1. Sr$_4$Pd$_8$As$_4$BiSbP$_2$ (I4mm): DFT-PBEsol (remark: doubtful: it includes the strain energy of another functional's geometry) formation energy -0.8 eV/atom
2. beta-indium(II) selenide (P6$_3$/mmc), 2D sheet, 3 layers: DFT (LDA) calculated smallest direct gap 0.716 eV; vs experiment: bulk InSe (P63/mmc): band gap = 1.34 eV (single crystal, 17 K, optical absorption edge)
3. WVS4 (P-6m2), neutral S vacancy (next to 3 W), 24-atom cell: rev-vdW-DF2 density of states within about 0.4 eV of the Fermi level 0.379 states/eV per atom, spin polarisation near the Fermi level -15.36 %, net spin moment of the cell 2.886 μB, largest spin moment on one atom 0.670 μB
4. CaSrSi(0 1 0) (Pnma), 9.8 Å film: DFT-PBEsol ionization energy 2.9 eV